Computed values

formula & symmetry & case & functional & remark & result & measured \\
\hline
Al3 As2 Ga2 P3 & Cm & - & DFT (PBE) & doubtful & effective mass of electrons 0.36 m₀ & - \\
Cd1 Se4 Y2 & P3m1 & P3m1 order with 25% unlike pairs & DFT (PBEsol) & - & ΔEf -1.13 eV atom⁻¹ & - \\
ordered Si0.5Sn0.5 & P3m1 & -1.5% biaxial strain in the (0001) plane & DFT (PBEsol) & - & theoretical band gap 0.21 eV & - \\
w-InN & - & - & LAK & - & cell volume per atom 16.2 Å³/atom & volume 15.39 Å³/atom (diffraction) \\
InAlN2 & P3m1 & -0.75% uniaxial strain along [0001] & GW (G0W0 from PBE) & - & theoretical band gap 1.79 eV & Al0.5In0.5N (alloy, wurtzite, P63mc): optical gap 2.56 eV (film, sputtered on sapphire, degenerate n-type 10^20-10^21 cm-3, Burstein-Moss shifted) \\
S1 Ta1 Te1 & P-6m2 & - & rVV10 & - & ρ 8.014 g/cc; average nearest-neighbor distance ⟨dNN⟩ 2.677 Å; unit cell dimension a 3.497 Å; c-axis lattice parameter 13.33 Å; Ta-site bond length averaged over the 6 nearest neighbours 2.677 Å & - \\
O3 W1 & Imma & - & DFT (PBEsol) & - & cell volume per atom 13.5 Å³/atom & O3 W1 (P21/c): volume 13.22 Å³/atom (diffraction) \\
Ge1 Os1 & P2_13 & +1.6% biaxial strain in the (111) plane & DFT (PBEsol) & - & theoretical band gap 0.29 eV & - \\
ordered Ge1.5Si1.5N4 & C2 & on the lattice of Zr3Si3N8 & HSE06@PBE & - & theoretical minimum direct band gap 2.659 eV & - \\
GeBi2S2Te2 & Imm2 & - & r2SCAN meta-GGA & - & ΔEf -0.15 eV atom⁻¹ & - \\
Ge2 Sc2 Te5 & P-3m1 & - & DFT-LDA & - & orientationally averaged effective hole mass (harmonic average) 0.514 m₀ & - \\
NiAs-type CrSb & P63/mmc & - & DFT (PBE) & - & cell volume per atom 20.5 Å³/atom & volume 19.88 Å³/atom (diffraction) \\
hexagonal GaP & - & - & WC & - & bulk elastic modulus 87 GPa & GaP (zincblende, F-43m): bulk modulus 88.7 GPa \\
Cu1 S2 Sb1 & R3m & - & AM05 & - & D(E) averaged from about 0.2 eV below to about 0.2 eV above EF 0.572 states/eV per atom; ⟨vF⟩ 4.545 10⁵ m/s & - \\
InSbTe3 & - & sheet & DFT (PBE) & - & unit cell dimension a 4.320 Å; average nearest-neighbor distance ⟨dNN⟩ 3.003 Å; distance between the outermost atomic planes 7.141 Å; d_min(In–first shell) 2.903 Å; longest In bond length in the first coordination shell 3.189 Å & - \\
W3MoSe4Te4 & Pmm2 & -3% uniaxial strain along [001], other dimensions held & PBE+D3(BJ) & - & average nearest-neighbor distance ⟨dNN⟩ 2.577 Å; d_min(W–first shell) 2.514 Å; longest W bond length in the first coordination shell 2.705 Å & - \\
Ni3Sb & P63/mmc & +1.5% biaxial strain in the (0001) plane, other dimensions held & PET-OMAD-S (machine-learned potential) & without LO-TO splitting & ω_max(Γ) 255 cm-1 & - \\
Cd1 Mg1 S1 Se1 & P3m1 & +2.4% uniaxial strain along [11-20] & PBE0@PBE & - & theoretical minimum direct band gap 3.285 eV & - \\
C7 Ta6 W1 & C2/m & - & DFT (PBEsol) & - & ΔEf -0.55 eV atom⁻¹ & - \\
O7 Pb3 Ti2 & I4/mmm & - & DFT (PBEsol) & - & orientationally averaged effective hole mass (harmonic average) 0.440 m₀ & - \\
IrAl & Pm-3m & on the lattice of NiAl & rev-vdW-DF2 & - & bulk elastic modulus 417 GPa & - \\
Cu1 F6 Ni1 V1 & P4_2nm & - & PBE+U & - & maximum local spin moment 2.200 Bohr magnetons & - \\
Pd1 Se1 Te1 & P3m1 & +1.5% biaxial strain in the (0001) plane & DFT (PBE) & doubtful & ⟨vF⟩ 5.854 10⁵ m/s & - \\
Ba3 O9 Sn1 Zr2 & Cmmm & at 10 GPa & DFT (PBE) & - & theoretical band gap 3.84 eV & - \\
gamma′-Fe4C & Pm-3m & - & PET-OMat-S (machine-learned potential) & - & bulk elastic modulus 200 GPa & - \\
Al2 La1 Lu1 O6 & P4/mmm & - & r2SCAN meta-GGA & doubtful & orientationally averaged effective hole mass (harmonic average) 0.871 m₀ & - \\
Cd2ZnSe3 & P3m1 & +0.75% biaxial strain in the (11-20) plane & Stillinger-Weber (force field) & - & cell volume per atom 26.2 Å³/atom & - \\
ZnO & F-43m & - & PET-MAD-S 1.6+D3(BJ) (machine-learned potential) & - & vL (polycrystal) 5.894 km s⁻¹; S-wave velocity of the polycrystalline material 2.573 km s⁻¹; θD from the mean sound velocity 381.4 K & ZnO (P63mc): longitudinal speed of sound 6.4 km/s (300 K); ZnO (wurtzite, P63mc): transverse speed of sound 2.857 km/s (single crystal, 298 K, Hill average from single-crystal constants, ultrasonic pulse); ZnO (zincite, P63mc): Debye temperature 410 K (from elastic constants) \\
MgZnSSe & P3m1 & - & DFT (PBE) & - & theoretical band gap 1.66 eV & - \\
Al1 Ga1 In2 Se6 & P-6m2 & - & PBEsol+D3 & - & theoretical band gap 0.00 eV & - \\
α-cristobalite SiO2 & P4_12_12 & +2% uniaxial strain along [001] & Tersoff (force field) & without LO-TO splitting & ω_max(Γ) 1232 cm-1 & unstrained SiO2 (P41212): highest zone-centre phonon 1196 cm⁻¹ (powder, infrared spectroscopy) \\
MnFePd2 & P4/mmm & on the lattice of MnFeNi2 & DFT (PBEsol) & - & D(E) averaged from about 0.2 eV below to about 0.2 eV above EF 1.079 states/eV per atom; ⟨vF⟩ 3.145 10⁵ m/s; spin polarization near the Fermi level 36.52 %; maximum local spin moment 2.328 Bohr magnetons & - \\